| Crystal | Space group | Case | Functional | Remark | Result | observed |
|---|---|---|---|---|---|---|
| Au4Ag3Bi | Pmma | Au_{Ag}^{0} center (site 3 of 3), supercell of 32 atoms | r2SCAN | doubtful: the cell, or its vacuum, may be too small for this result | mean outward relaxation of the nearest neighbours around the defect -0.021 Å; greatest distance moved by any host atom 0.323 Å | - |
| NbCo | P63/mmc | neutral Nb vacancy (16-fold site), 36-atom cell, Nb-rich | PET-OMAD-S (machine-learned potential) | - | formation energy 2.43 eV | - |
| BaIrRhCu | R3m | - | PET-OMat-S (machine-learned potential) | - | formation energy per atom -0.09 eV atom⁻¹ | - |
| TaNbW6 | P4/mmm | neutral Ta vacancy, 32-atom cell | r²SCAN+rVV10 | - | density of states within about 0.4 eV of the Fermi energy 0.514 states/eV per atom | - |
| Pd11SiIn4 | C2 | dopants far apart | r2SCAN | - | density of states within about 0.4 eV of the Fermi energy 0.368 states/eV per atom | - |
| MoNiB2 | P21/m | C_{i}^{0} center, supercell of 32 atoms | HSE06 | - | density of states within about 0.4 eV of the Fermi energy 0.224 states/eV per atom | - |
| HfTiV2O8 | - | (100) film, about 10 Å thick (on the ordered crystal's own axes), with S for the outermost O | PBEsol | - | work function φ 6.09 eV | - |
| Hf2Pt2Se3Te5 | Cm | - | r²SCAN+rVV10 | - | formation energy per atom -0.75 eV atom⁻¹ | - |
| MnTeMoO6 | - | N_{O} center (3-fold site) in a sheet, substituted fraction x = 1/24 | optPBE-vdW | not the ground state; doubtful | electron affinity (EA) 5.61 eV | - |
| K2PtH4 | P42/mnm | (100) face, slab thickness = 13.9 Å | HSE06 | - | film thickness measured between the outermost atomic centers 13.29 Å; minimum atomic pair distance r_min 1.640 Å | - |
| NbV2Mo | P4/mmm | (110) face, slab thickness = 8.7 Å | PET-OMAD-S (machine-learned potential) | - | surface energy per unit area 2.48 J/m^2 | - |
| h-BN | P63/mmc | sheet, 1 layer | rev-vdW-DF2 | - | calculated direct band gap 4.690 eV | BN (hexagonal (layered), P63/mmc): smallest direct gap = 6.42 eV (film, 300 K, photocurrent excitation spectroscopy) |